First-principles data

Q: What does r2SCAN meta-GGA give for Zr5TaGe4 [P4/m]?
A: The reflectance at 450 nm is 43 %, the reflectance at 550 nm is 47 %, the reflectance at 633 nm is 48 % and the reflectance at 650 nm is 47 %.

Task: estimate the r2SCAN + SOC result for Bi4Mg(P2O7)4 [P1, no. 1].
Answer: valence-band spin-splitting energy 8 meV and spin-orbit-induced spin splitting in the conduction band 0.00 meV

Task: estimate the r2SCAN meta-GGA result for Zr2Pd3Au3 [R32, no. 155].
Answer: volume-normalised absorption cross-section of a small spherical particle in water over 400–700 nm 11 μm²/μm³ and volume-normalised absorption cross-section of a small spherical particle in water over 700–1350 nm 2.3 μm²/μm³

Task: estimate the r2SCAN+rVV10 result for MnSeS [C2/m, no. 12].
Answer: volume magnetization μ_0M 0.58 T and spin polarization at the Fermi level 96 %

Task: estimate the r2SCAN meta-GGA result for PtAs2 [Pnnm, no. 58].
Answer: 5d orbital population per Pt atom (occupied states) 8.7, DOS-weighted average of E − E_F over occupied Pt 5d states -4.51 eV, 4s orbital population per As atom (occupied states) 1.7, DOS-weighted average of E − E_F over occupied As 4s states -11.53 eV, 4p orbital population per As atom (occupied states) 3.4 and DOS-weighted average of E − E_F over occupied As 4p states -4.04 eV

Q: What does r2SCAN meta-GGA give for Hf2MoGa [P4/mmm, no. 123]?
A: The magnitude of C_Q(Mo) is 5.44 MHz, the position of the highest-frequency peak in the molybdenum NQR spectrum is 1.63 MHz, the principal EFG component V_zz at the Ga site is -2.74 ×10²¹ V/m², the (V_xx − V_yy)/V_zz at the Ga site is 0.00, the magnitude of C_Q(Ga) is 11.3 MHz and the position of the highest-frequency peak in the gallium NQR spectrum is 5.67 MHz.

Task: estimate the r2SCAN+rVV10 result for C18H12CoN2S2 [P21/c, no. 14].
Answer: effective mass of holes in the a direction 0.92 mₑ

Task: estimate the r2SCAN meta-GGA result for Y2C2Te [C2/c, no. 15].
Answer: Y-4d N(E_F) per eV per Y atom 0.27, C-2p N(E_F) per eV per C atom 0.17, Te-5s N(E_F) per eV per Te atom 0.004 and Te-5p N(E_F) per eV per Te atom 0.076

Q: What does r2SCAN meta-GGA give for Y3Pt2Sn3 [Cmcm] (remark: metallic, and in good metals electrons carry most of the heat)?
A: The bulk modulus divided by modulus of rigidity is 2.03, the longitudinal elastic wave velocity (v_l) is 4.28 km s⁻¹, the shear wave velocity is 2.34 km s⁻¹, the mean sound speed is 2.60 km s⁻¹, the T_D is 271 K and the minimum lattice contribution to the thermal conductivity is 0.61 W/m-K.

Task: estimate the r2SCAN+rVV10 result for ordered Rb0.5Li0.5NH2 [Pnma, no. 62].
Answer: shear modulus of elasticity 14.0 GPa, Young's modulus of elasticity 35.3 GPa, Poisson's ratio ν 0.26, volumetric mass density 2.52 g/cc, bulk modulus B 24.6 GPa and universal anisotropy index A^U 1.1

Task: estimate the r2SCAN meta-GGA result for Ba2SrY2Cu2PtO10 [C2/m, no. 12].
Answer: separation of the two highest valence bands in the VBM spin channel 0.23 eV

In experiments on Cs2Ag2Ni(SCN)6·2H2O (P21/c), the volume is 18.75 Å³/atom (293 K, diffraction).
Task: estimate the r2SCAN+rVV10 result for Cs2Ag2Ni(SCN)6·2H2O [P21/c, no. 14].
Answer: mean atomic volume 17.5 Å³ per atom

Task: estimate the HSE06 hybrid DFT result for Cs2KPbF8 [P2/m].
Answer: theoretical band gap 4.11 eV

Q: What does r2SCAN meta-GGA give for HfZr2Ni4Bi4 [I-42m]?
A: The effective mass of conduction electrons within the a–b plane is 0.29 mₑ and the electron effective mass along [001] is 0.85 mₑ.

Q: What does r2SCAN meta-GGA give for Sr3RhAu [P21/c, no. 14]?
A: The DOS(E_F) (with SOC) is 0.42 per eV per atom.

Q: What does r2SCAN meta-GGA give for Ag3MnSc3Se8 [R-3m, no. 166]?
A: The second-order elastic constant C11 is 104 GPa, the second-order elastic constant C12 is 37.9 GPa, the second-order elastic constant C13 is 42.9 GPa, the second-order elastic constant C33 is 77.4 GPa, the second-order elastic constant C44 is 6.2 GPa and the second-order elastic constant C14 is -2.7 GPa.